Formula & Space group & Case & lab value & Theory & Remark & Result \\
\hline
Sc2AsN & #8 & using the Ga2AsN cell parameters & - & DFT-PBE & - & calculated smallest direct gap 0.651 eV \\
BiRuO3 & #161 & uniaxially strained by -1.5% along [0001] & - & DFT-PBE & - & volume 12.2 Å³ per atom \\
Ga4PAs2Sb & #156 & - & - & PET-MAD-S 1.6 (machine-learned potential) & without LO-TO splitting & top optical phonon 351 cm⁻¹ \\
La2MgIn9 & #164 & biaxial ε_∥ = +3%, (0001) plane & - & DFT-r2SCAN & - & strain normal to the (0001) plane -2.134 % \\
Mo3Pd & Pm-3m & - & - & DFT-PBEsol & - & Poisson's ratio (Hill average) 0.321; longitudinal speed of sound in a polycrystal 6.155 km/s; transverse speed of sound in a polycrystal 3.162 km/s; elastic Debye temperature 427.5 K \\
Zr3N2O3 & #36 & biaxial ε_∥ = +0.75%, (001) plane & - & DFT-PBEsol & - & lattice constant a 3.982 Å; lattice constant b 10.77 Å; lattice constant c 10.66 Å; density 5.080 g/cm³; mean distance to the nearest neighbour 2.079 Å; shortest distance from Zr to its first shell of neighbours 2.043 Å \\
α-tantalum hemicarbide & - & biaxial ε_∥ = +1.2%, (0001) plane & - & PET-MAD-S 1.6 (machine-learned potential) & - & energy relative to the unstrained cell 5.914 meV/atom; mean in-plane stress, positive in tension 5.759 GPa \\
TiTaNbN3 & #156 & at a pressure of 20 GPa & - & DFT-PBEsol & - & change in volume -5.292 % \\
NiCO3 & R-3c & +1% biaxial strain in the (0001) plane, other dimensions held & NiCO3 (R-3c): ordered moment = 1.9 μB (for Ni, at 4.5 K, by neutron diffraction, on a powder) & WC & - & largest spin moment on one atom 1.552 μB \\
rock-salt LaSb & Fm-3m & +1% biaxial strain in the (001) plane & - & revPBE+D3(BJ)-ATM & - & lowest optical phonon at the zone centre (negative if imaginary) 120.3 cm⁻¹ \\
PbWO5 & Pm & - & - & MACE-MPA-0 (machine-learned potential) & without LO-TO splitting & top optical phonon 882 cm⁻¹ \\
PdNi3 & #65 & biaxial ε_∥ = -1.2%, (100) plane & - & DFT-PBEsol & - & longest distance from Pd to its first shell of neighbours 2.561 Å; strain normal to the (100) plane 1.023 % \\
manganese disulfide (MnS2) & #205 & ferromagnetic & - & DFT-r2SCAN & - & net moment 0.33 μB per atom \\
CsInI4 & #65 & - & - & PET-MAD-S 1.6 (machine-learned potential) & - & lowest optical phonon at the zone centre (negative if imaginary) 10.94 cm⁻¹ \\
L12 Ni3Au & - & - & - & DFT-PBEsol & - & lattice constant a 3.639 Å; density 12.86 g/cm³; mean distance to the nearest neighbour 2.573 Å \\
InAlPAs & Pmm2 & -1.5% biaxial strain in the (001) plane & - & MACE-MPA-0 (machine-learned potential) & - & energy relative to the unstrained cell 2.913 meV/atom; mean in-plane stress, positive in tension -1.287 GPa \\
Ga3P2As & Imm2 & - & - & PET-OMat-S (machine-learned potential) & - & volume 21.8 Å³ per atom \\
Pd2PSb2Cl & #4 & - & - & vdW-DF & - & volume 22.8 Å³ per atom \\
ScInN2 & P4/mmm & - & - & DFT-PBE & - & energy relative to the Amm2 order 17.48 meV/atom \\
hcp aluminum & #194 & - & Al (phase not stated): Debye temperature = 408 K (single crystal, resistivity, RRR 30000, Bloch-Gruneisen fit, electrical resistance) & DFT-PBE & - & elastic Debye temperature 341.1 K \\
TiMoN2 & #194 & biaxially strained by +2% in the (0001) plane, cell otherwise fixed & - & PET-OMAD-S (machine-learned potential) & - & energy relative to the unstrained cell 15.70 meV/atom; mean in-plane stress, positive in tension 12.53 GPa \\
SnCrO5 & #6 & using the SnMoO5 cell parameters & - & DFT-PBEsol & doubtful & calculated band gap 0.00 eV \\
NaLi5P2 & #156 & biaxial ε_∥ = +1%, (0001) plane & - & DFT-PBEsol & - & static permittivity 12.5 \\
Zn6Te5O & P31m & - & - & MACE-MPA-0 (machine-learned potential) & without LO-TO splitting & top optical phonon 405 cm⁻¹ \\
LaBiAl2O6 & #225 & - & - & DFT-PBEsol & - & density 7.758 g/cm³; mean distance to the nearest neighbour 2.037 Å; lattice constant a 7.526 Å; mean distance from the Bi site to its 12 nearest neighbours 2.661 Å \\
AlGaN2 & #166 & - & - & DFT-PBE & without LO-TO splitting & top optical phonon 665 cm⁻¹ \\
Ni5AuZn6 & #47 & uniaxial ε_[100] = +1%, ε_⊥ = 0 & - & DFT-PBEsol & - & density of states within about 0.4 eV of the Fermi level 0.351 states/eV per atom; energy relative to the unstrained cell 0.742 meV/atom; uniaxial stress, positive in tension 2.078 GPa \\
Sn3GeO8 & #12 & biaxial ε_∥ = +1%, (001) plane & - & CHGNet 0.3.0+D3(BJ) (machine-learned potential) & - & volume 11.7 Å³ per atom \\
alpha-sodium alanate & - & biaxial ε_∥ = -4.5%, (001) plane & unstrained NaAlH4 (I41/a): highest zone-centre phonon = 1762 cm⁻¹ (Raman) & DFT-PBE & without LO-TO splitting & top optical phonon 1789 cm⁻¹ \\
tiemannite (mercury selenide) & - & biaxial ε_∥ = +0.75%, (001) plane & unstrained HgSe (F-43m): highest zone-centre phonon = 132 cm⁻¹ (far-infrared reflectivity) & DFT (LDA) & without LO-TO splitting & top optical phonon 133 cm⁻¹ \\
InAlO3 & #160 & - & - & TPSS & - & energy of formation -2.01 eV per atom \\
Nb8AsP7 & #5 & - & - & MACE-MPA-0 (machine-learned potential) & - & energy of formation -0.93 eV per atom \\